Simulation summary

In experiments on MgS (Fm-3m), the volume is 17.61 Å³/atom (diffraction). At the BLYP level, rock salt MgS shows a mean atomic volume of 18.8 Å³ per atom.
At the GGA-PBE level, a freestanding sheet of As2Se3 shows an IP of 5.19 eV.